r²SCANh run on CaO2 (C2/c), (001) plane strained biaxially by -4.5%, remaining dimensions unchanged finished: calculated smallest valence-to-conduction band gap at the same k-point = 4.799 eV
GGA-PBEsol run on HgS (Pmmn), at the lattice parameters of HgSe finished: calculated smallest valence-to-conduction band gap at the same k-point = 0.152 eV [observed: unstrained HgS (cinnabar (alpha), P3121): band gap 2.1 eV (direct)]
TPSSh run on Sr2SeTe (R3m) finished: calculated smallest valence-to-conduction band gap at the same k-point = 2.981 eV
GW (G₀W₀@HSE06) run on GaAlS2Se (Cm), (100) plane strained biaxially by +1%, remaining dimensions unchanged finished: calculated smallest valence-to-conduction band gap at the same k-point = 3.776 eV
DD-PBE0+SOC run on yavapaiite-type BaHfP2O8, uniaxial strain ∥ [001]: -0.75% finished: calculated smallest valence-to-conduction band gap at the same k-point = 8.767 eV
r2SCAN meta-GGA run on half-Heusler LuNiSb (F-43m) finished: calculated smallest valence-to-conduction band gap at the same k-point = 1.319 eV
HSE06 hybrid DFT run on Al6NP5 (Pmm2) finished: calculated smallest valence-to-conduction band gap at the same k-point = 1.256 eV
HSE06 hybrid DFT run on SrZrP2O8 (P-3) finished: calculated smallest valence-to-conduction band gap at the same k-point = 5.617 eV, m_h* (harmonic average over directions) = 2.132 mₑ, Hill shear modulus = 39.45 GPa, Hill-averaged Young's modulus = 100.0 GPa, second-order elastic constant C11 = 168.1 GPa, second-order elastic constant C12 = 92.46 GPa
PBE0 run on KNa2LaI6 (R3), (0001) plane strained biaxially by +1.5%, remaining dimensions unchanged finished: calculated smallest valence-to-conduction band gap at the same k-point = 5.349 eV
rMS-RPBEl run on Rb2HgTe (Fm-3m) finished: calculated smallest valence-to-conduction band gap at the same k-point = 2.202 eV
GGA-PBEsol run on RbMgCl3 (Pm-3m), +1% biaxial strain in the (110) plane finished: calculated smallest valence-to-conduction band gap at the same k-point = 4.564 eV
HSE06 hybrid DFT run on AgCu2SbTe4 (I-42m), at a pressure of 2 GPa (remark: doubtful) finished: calculated smallest valence-to-conduction band gap at the same k-point = 0.415 eV
HSE06 hybrid DFT run on K4Cu4SeS3 (Imm2), (010) plane strained biaxially by +2.4%, remaining dimensions unchanged finished: calculated smallest valence-to-conduction band gap at the same k-point = 1.398 eV, strain energy per atom = 10.53 meV atom⁻¹, direction-averaged in-plane stress σ_ip (positive for tension) = 2.925 GPa
DFT-LDA run on BaSiN2 (I-42d), +2.4% biaxial strain in the (110) plane finished: calculated smallest valence-to-conduction band gap at the same k-point = 2.588 eV [observed: unstrained BaSiN2 (Cmce): band gap 4.1 eV (powder, diffuse reflectance)]
DD-RSH-CAM+SOC run on Cs2KZrOH5 (I4mm), +1% uniaxial strain along [100], other dimensions held finished: calculated smallest valence-to-conduction band gap at the same k-point = 5.383 eV
evGW0@r²SCAN run on Sr2YSbO6 (C2/m) finished: calculated smallest valence-to-conduction band gap at the same k-point = 6.556 eV